First-principles data

- CdO [F-43m], at 6 GPa: r2SCAN (remark: without LO-TO splitting) highest phonon wavenumber at q = 0 (without LO–TO splitting) 378 cm⁻¹; vs measured: CdO (rocksalt, Fm-3m) at ambient pressure: highest zone-centre phonon 262 cm⁻¹ (infrared measurements)
- calcium peroxide [Cmcm]: PBEsol (remark: without LO-TO splitting) highest phonon wavenumber at q = 0 (without LO–TO splitting) 899 cm⁻¹
- antiperovskite Sr3SnO [Pm-3m], +2.4% biaxial strain in the (001) plane: MACE-MPA-0 (machine-learned potential) (remark: without LO-TO splitting) highest phonon wavenumber at q = 0 (without LO–TO splitting) 243 cm⁻¹
- zinc metavanadate [Amm2], under an applied pressure of 2 GPa: r2SCAN (remark: without LO-TO splitting) highest phonon wavenumber at q = 0 (without LO–TO splitting) 1077 cm⁻¹; vs measured: ZnV2O6 (C2/m) at ambient pressure: highest zone-centre phonon 914 cm⁻¹ (powder, Raman)
- NaCuF2 [P6_3/mmc]: PET-MAD-S 1.6 (machine-learned potential) (remark: without LO-TO splitting) highest phonon wavenumber at q = 0 (without LO–TO splitting) 349 cm⁻¹
- Cd2Zn3O5 [Imm2]: PBEsol (remark: without LO-TO splitting) highest phonon wavenumber at q = 0 (without LO–TO splitting) 525 cm⁻¹
- Ti6SeO5 [P-62m], ε_biax = +1% in the (10-10) plane: r2SCAN (remark: without LO-TO splitting) highest phonon wavenumber at q = 0 (without LO–TO splitting) 467 cm⁻¹
- Sr2Zn3CdO6 [C2], at the lattice parameters of Ba2Zn3CdO6: r2SCAN (remark: without LO-TO splitting) highest phonon wavenumber at q = 0 (without LO–TO splitting) 585 cm⁻¹
- PtAg5 [P-6m2]: PBEsol (remark: without LO-TO splitting) highest phonon wavenumber at q = 0 (without LO–TO splitting) 181 cm⁻¹
- AgZr3 [I4/mmm], at the lattice parameters of MgZr3: HISS (remark: without LO-TO splitting) highest phonon wavenumber at q = 0 (without LO–TO splitting) 175 cm⁻¹
- Ga3B4P7 [I-4m2], under an applied pressure of 3 GPa: PBEsol (remark: without LO-TO splitting) highest phonon wavenumber at q = 0 (without LO–TO splitting) 727 cm⁻¹
- LaSc2NO2 [P-3m1]: MACE-MPA-0 (machine-learned potential) (remark: without LO-TO splitting) highest phonon wavenumber at q = 0 (without LO–TO splitting) 481 cm⁻¹
- HgO2 [Pa-3]: PBEsol (remark: without LO-TO splitting) highest phonon wavenumber at q = 0 (without LO–TO splitting) 789 cm⁻¹
- RbKO [P4_2/mmc]: PET-OMAD-S+D3(BJ) (machine-learned potential) (remark: without LO-TO splitting) highest phonon wavenumber at q = 0 (without LO–TO splitting) 290 cm⁻¹
- InGaAl2N4 [R-3m]: r2SCAN (remark: without LO-TO splitting) highest phonon wavenumber at q = 0 (without LO–TO splitting) 749 cm⁻¹
- AlBN2 [P-4m2]: r2SCAN (remark: without LO-TO splitting) highest phonon wavenumber at q = 0 (without LO–TO splitting) 953 cm⁻¹